First-principles data

Compound & Space group & System & expt. & Theory & Remark & Result \\
\hline
antiperovskite GaMn₃C & - & - & volume = 11.83 Å³/atom (diffraction) & DFT (PBE) & - & cell volume per atom 11.0 A^3/atom \\
CsRbOs4O12 & I-4m2 & - & - & MACE-MPA-0 (machine-learned potential) & doubtful & formation enthalpy -1.38 eV/atom \\
Sn₂NiFe & P6/mmm, #191 & - & - & DFT (PBEsol) & - & magnetic moment per atom 0.43 μB/atom \\
SnMgO₂ & P4/nmm, #129 & - & - & rev-vdW-DF2 & - & electron effective mass m* 0.38 m₀ \\
Ni₂Co₂RuFe & Pm, #6 & [010] axis strained uniaxially by +1% & - & PET-OMat-S (machine-learned potential) & - & energy relative to the unstrained structure 0.739 meV/atom; axial stress under uniaxial loading (tensile positive) 2.049 GPa \\
PtRu₉ & P6̄m2, #187 & biaxially strained by -1.5% in the (101̄0) plane & - & DFT-LDA & - & density of states within about 0.2 eV of the Fermi energy 0.845 states/eV per atom \\
Al₂TeSe & - & two-dimensional structure & - & DFT (PBEsol) & doubtful & ionization potential (IP) 5.35 eV \\
wurtzite CdS & P6₃mc, #186 & - & band gap = 2.42 eV (wurtzite, at Γ) & HSE06 hybrid DFT & - & calculated energy band gap 2.27 eV \\
HgCdSe₂ & P3m1, #156 & [11̄00] axis strained uniaxially by -2.4% & - & HSE06 hybrid DFT & doubtful: the gap is so narrow that the bands may be crossed or inverted & calculated smallest valence-to-conduction band gap at the same k-point 0.102 eV \\
Ti₂SrBaO₆ & I4mm, #107 & - & - & MACE-MPA-0 (machine-learned potential) & - & formation enthalpy -3.26 eV/atom \\
K2SnBr3I3 & Fmm2 & - & - & PET-MAD-S 1.6 (machine-learned potential) & without LO-TO splitting & highest optical phonon frequency at Γ 212 cm-1 \\
SnBaK₂O₄ & C2/m, #12 & biaxially strained by +1.2% in the (100) plane & - & DFT (PBEsol) & - & cell parameter a 12.33 Å; cell length b 3.488 Å; unit cell dimension c 6.560 Å; volumetric mass density 4.737 g/cc; mean nearest-neighbour distance 2.313 Å; shortest Sn nearest-neighbour distance 2.057 Å \\
ZrHf₃O₈ & Amm2, #38 & uniaxial ε_[010] = -2.4%, ε_⊥ = 0 & - & DFT (PBEsol) & - & calculated energy band gap 4.37 eV \\
In₂Sc₅N₇ & C2/m, #12 & biaxially strained by +0.8% in the (010) plane & - & DFT (PBEsol) & - & energy relative to the unstrained structure 1.908 meV/atom; mean in-plane stress (negative in compression) 3.502 GPa \\
Ta3Nb3Sn2 & Pmm2 & -1% uniaxial strain along [100] & - & PET-OMat-S (machine-learned potential) & - & cell volume per atom 18.9 A^3/atom \\
InB₂N₂Sb & Cm, #8 & - & - & SCAN & - & density of states within about 0.4 eV of the Fermi energy 0.125 states/eV per atom \\
Sn₂Sc₂O₇ & Fd3̄m, #227 & at p = 6 GPa & - & DFT (PBEsol) & - & calculated energy band gap 3.02 eV \\
V2PBr & Amm2 & - & - & vdW-DF & - & magnetic moment per atom 0.00 μB/atom \\
1T-TiSe2 & P-3m1 & +1% biaxial strain in the (0001) plane & - & PBE+D3(BJ) & without LO-TO splitting & highest optical phonon frequency at Γ 306 cm-1 \\
ScAlN2 & R-3m & - & - & DFT (PBE) & - & orientationally averaged effective hole mass (harmonic average) 0.488 m₀ \\
anatase-type ZrO2 & I41/amd & -2% biaxial strain in the (110) plane & unstrained ZrO2 (phase not stated): static permittivity = 25 & DFT (PBEsol) & - & static k value 15.6 \\
rock-salt CsBr & Fm3̄m, #225 & - & - & DFT-LDA & - & cell volume per atom 43.5 A^3/atom \\
Pb2HfTiO6 & P4mm & +1.6% biaxial strain in the (110) plane, other dimensions held & - & DFT (PBEsol) & - & orientationally averaged effective hole mass (harmonic average) 0.543 m₀; energy relative to the unstrained structure 5.219 meV/atom; mean in-plane stress (negative in compression) 4.135 GPa \\
InS & - & two-dimensional structure, +3.2% in-plane uniaxial strain perpendicular to the shortest lattice vector, other dimensions fixed & - & HSE06+D3(BJ)-ATM & - & calculated smallest valence-to-conduction band gap at the same k-point 2.618 eV \\